Simulation summary

At the PBE level, a (0001) surface slab of AgMg3 (approximately 12 Å thick, with Li on the outermost Ag sites) shows a vacuum work function of 3.39 eV.
According to LAK, Zn substituting for Cu in lautite (CuAsS) [Pnma] (12.5% Zn) has an average DOS within approximately ±0.4 eV of the Fermi level of 0.098 states/eV per atom.
At the PET-OMat-S (machine-learned potential) level, In4AlGaN6 [No. 8] shows an E_f of -0.27 eV atom⁻¹.
At the PBEsol level, the (11-20) surface plane of Hg2SSe [No. 156] (4.3 Å thick) shows an ionisation energy of 5.54 eV.
According to PBE, Cu3HfSb2 [P4mm] has a cell length a of 4.139 angstrom, a c of 6.484 angstrom, a density ρ of 9.158 g cm⁻³, a mean distance to the closest neighbouring atom of 2.660 angstrom and a mean Hf–neighbor distance (9 nearest neighbors) of 2.876 angstrom.
According to PBE+D4, a neutral vacant oxygen site (Va_O) (site 3 of 4) in Mg5ZnO6 [No. 65] (24-atom supercell, elemental reference states) (remark: doubtful: it includes the strain energy of another functional's geometry) has a formation enthalpy of 5.60 eV.
At the PBEsol level, the (11-20) surface of ScAlO3 [R3c] (7.6 Å film) shows an ionisation energy of 6.60 eV.
According to PBEsol, Li2AgNbS4 [No. 111] (remark: doubtful) has a direction-averaged hole mass m_h (harmonic mean) of 1.464 mₑ.
According to PBEsol0, the (110) surface of NbP [I41md] (4.7 Å film) has a computed E_gap of 0.00 eV. In experiments on bulk NbP (non-centrosymmetric tetragonal, I41md), the band gap is 0 eV (metallic, no gap).
According to PBEsol, In4Te3 [No. 166] (remark: doubtful) has an average DOS within approximately ±0.4 eV of the Fermi level of 0.442 states/eV per atom.
According to PET-OMAD-S (machine-learned potential), the (001) surface of NbPdSi [Pnma] (7.4 Å film) has an E_surf of 2.35 J/m2.
At the PBEsol level, the (001) surface plane of TiO2(B) (18.8 Å thick) shows an electron affinity (EA) of 4.42 eV. In experiments on TiO2 (phase not stated), the electron affinity is 4.1 eV.
At the LDA level, the (010) surface of PdPt2Co3O6 [C2/m] (12.7 Å film) shows a net magnetic moment μ of 0.10 μ_B/atom.
According to PBEsol, the (110) surface plane of B1 AlN (7.2 Å thick) has an electron affinity (EA) of 3.79 eV. In experiments on AlN (P63mc), the electron affinity is 1.9 eV.
At the revPBE level, the (10-10) surface of MgCd2Se3 [P63mc] (7.5 Å film) (remark: doubtful: it includes the strain energy of another functional's geometry) shows an E_surf of 0.28 J/m2.
At the rVV10 level, In2SeS [No. 160] shows a V/N of 28.9 Å³ per atom.
According to MACE-MPA-0 (machine-learned potential), a neutral vacant arsenic site (Va_As) (site 5 of 6) in YSc3AlInAs6 [No. 25] (24-atom supercell, elemental reference states) has a formation enthalpy of 1.94 eV.
At the RPBE level, the (110) surface plane of TiSnS4 [No. 74] (7.5 Å thick) (remark: doubtful: it includes the strain energy of another functional's geometry) shows an E_surf of 0.11 J/m2.
At the GW (G₀W₀@PBE) level, BaSrHfTiO6 [Pmmm] shows a computed E_gap of 3.84 eV.
At the HSE06 level, the (11-20) surface plane of Sn2SSe [No. 166] (4.1 Å thick) shows an ionisation energy of 5.23 eV.
According to PBE+D3(BJ), a free-standing 2D crystal of 4H-SnS2 [No. 186] (5-layer) (remark: doubtful) has an ionisation energy of 6.56 eV. Experimentally, SnS2 (P-3m1) has an ionisation energy of 6.54 eV.
According to vdW-DF-cx, tin incorporated on the indium sublattice (Sn_In) in CuPt-ordered InGaSb2 [No. 160] (site fraction 1/7) (remark: doubtful: it includes the strain energy of another functional's geometry) has a substitution energy E_sub of 0.29 eV.
According to PBEsol, Li2TaNbO6 [No. 5] has an E_f of -2.68 eV atom⁻¹.
At the HSE06@PBE level, the (10-10) surface plane of LuF3 [No. 164] (13.4 Å thick) shows an electron affinity (EA) of 1.73 eV.
At the LDA level, the (11-20) surface of NaNCO [R3m] (3.5 Å film) shows an ionisation energy of 6.85 eV.
At the PET-OMat-S (machine-learned potential) level, the (10-10) surface plane of SnGe [No. 186] (3.7 Å film with H-terminated surfaces) shows a surface energy referenced to the bulk and molecular H2 of 0.281 J/m2.
At the revPBE level, the (100) surface plane of YFe2Si2 [No. 139] (7.8 Å thick) (remark: doubtful) shows an average DOS within approximately ±0.2 eV of the Fermi level of 1.225 states/eV per atom.
According to PBEsol, gallium incorporated on the germanium sublattice (Ga_Ge) in a sheet of GeTe (Ga doping level: 25%) (remark: doubtful) has a vacuum work function of 4.29 eV.
At the PBE level, Pb2SeTe [No. 166] shows a cell length a of 4.511 angstrom, a c of 22.10 angstrom, a density ρ of 7.945 g cm⁻³, a mean distance to the closest neighbouring atom of 3.157 angstrom and a minimum nearest-neighbour distance of 3.123 angstrom.
At the HSE06@PBE level, the (110) surface plane of chalcopyrite InGaP2 (6.0 Å thick) shows an ionisation energy of 5.71 eV.
According to TPSS, a neutral vacant tantalum site (Va_Ta) in HfTa2C3 [No. 164] (24-atom host supercell) has an average DOS within approximately ±0.4 eV of the Fermi level of 0.243 states/eV per atom.
At the PET-OMAD-S (machine-learned potential) level, the (110) surface plane of zinc-blende InP [No. 216] (16.6 Å thick) shows an E_surf of 0.69 J/m2. Experimentally, the (110) surface of InP (F-43m) has a surface energy of 0.86 J/m² (single crystal, (110) face, indentation bend fracture).